{"formula": "SnGeSi2O8", "sg": "Pmmm, no. 47", "case": "+0.8% [010] uniaxial strain", "xc": "LDA", "computed E_gap [eV]": 1.99}
{"formula": "MoWS2Se2", "sg": "P3m1, no. 156", "case": "(0001) plane strained biaxially by -3.6%, remaining dimensions unchanged", "measured": "MoWS2Se2 (alloy, P63/mmc): optical gap = 1.74 eV (nanostructure, UV-Vis absorbance)", "xc": "HSE06@PBE", "computed E_gap [eV]": 0.83}
{"formula": "Si4Ge3Sn", "sg": "Pm, no. 6", "case": "(001) in-plane biaxial strain of +1%", "xc": "PBEsol", "remark": "doubtful: the gap is so narrow that the bands may be crossed or inverted", "computed E_gap [eV]": 0.05}
{"formula": "HgPb2S3", "sg": "Immm, no. 71", "xc": "LDA", "computed E_gap [eV]": 0.00}
{"formula": "W3TaS8", "sg": "Cm, no. 8", "case": "(100) in-plane biaxial strain of -1%", "xc": "LDA", "computed E_gap [eV]": 0.00}
{"formula": "Sc2In3Al3N8", "sg": "Cmm2", "case": "+1.5% shear strain between [100] and [001]", "xc": "HSE06", "computed E_gap [eV]": 2.62}
{"formula": "SiGe", "sg": "P3m1, no. 156", "measured": "Si0.5Ge0.5 (alloy, amorphous): optical gap = 1.43 eV (film, hydrogenated a-Si,Ge:H, about 50 at.% Ge, magnetron sputtered, Tauc plot)", "xc": "HSE06", "computed E_gap [eV]": 0.92}
{"formula": "Al2Ga2PSb3", "sg": "Pm, no. 6", "case": "(001) in-plane biaxial strain of +2.25%", "xc": "PBE0", "computed E_gap [eV]": 0.96}